Calculated properties

* MgZnO$_{2}$ (P3m1, trigonal), P3m1 atomic arrangement with 50% mixed pairs: PBE lattice parameter a 3.300 Å, lattice parameter c 20.83 Å, density 4.114 g/cc, mean nearest-neighbour (NN) spacing 1.996 Å
* beta-SnSe (Cmcm, orthorhombic), uniaxial [100] strain of -1%: rev-vdW-DF2 lattice parameter a 4.222 Å, b lattice parameter 11.76 Å, lattice parameter c 4.297 Å, density 6.152 g/cc, mean nearest-neighbour (NN) spacing 2.744 Å, smallest first-neighbour distance of selenium 2.744 Å [observed: unstrained SnSe (Pnma): density 6.179 g/cm³ (273 K)]
* Zr$_{3}$Nb$_{2}$O$_{10}$ (C2/m, monoclinic), uniaxial [100] strain of -1.6%: PBEsol lattice parameter a 11.59 Å, b lattice parameter 3.583 Å, lattice parameter c 8.697 Å, density 6.530 g/cc, mean nearest-neighbour (NN) spacing 2.143 Å, smallest first-neighbour distance of oxygen 2.117 Å
* TiWRu2 (P4/mmm), -3% biaxial strain in the (001) plane: r2SCAN lattice parameter a 2.888 Å, lattice parameter c 6.827 Å, density 12.65 g/cc, mean nearest-neighbour (NN) spacing 2.627 Å, smallest first-neighbour distance of ruthenium 2.591 Å, maximum distance from Ru to its first-shell neighbors 3.188 Å
* ZrVSi (P4/nmm, tetragonal): PBE lattice parameter a 3.687 Å, lattice parameter c 7.236 Å, density 5.748 g/cc, mean nearest-neighbour (NN) spacing 2.617 Å, smallest first-neighbour distance of vanadium 2.559 Å, maximum distance from V to its first-shell neighbors 2.607 Å [observed: a = 3.695, c = 7.212 Å (diffraction)]
* cubic AlLaO$_{3}$ (Pm-3m, cubic): r2SCAN lattice parameter a 3.787 Å, density 6.539 g/cc, mean nearest-neighbour (NN) spacing 2.050 Å, smallest first-neighbour distance of lanthanum 2.678 Å, maximum distance from La to its first-shell neighbors 2.678 Å [observed: a = 3.818 Å (ideal cubic perovskite); AlLaO3 (perovskite, R-3c): density 6.532 g/cm³ (from unit-cell volume)]
* TiMoN$_{2}$ (P3m1, trigonal), (0001)-plane biaxial strain: -2%: PBE lattice parameter a 2.818 Å, lattice parameter c 11.23 Å, density 7.388 g/cc, mean nearest-neighbour (NN) spacing 2.128 Å, smallest first-neighbour distance of titanium 2.108 Å, maximum distance from Ti to its first-shell neighbors 2.166 Å
* WTiO$_{4}$ (Cmmm, orthorhombic): PBEsol lattice parameter a 6.631 Å, b lattice parameter 6.859 Å, lattice parameter c 2.840 Å, density 7.602 g/cc, mean nearest-neighbour (NN) spacing 1.971 Å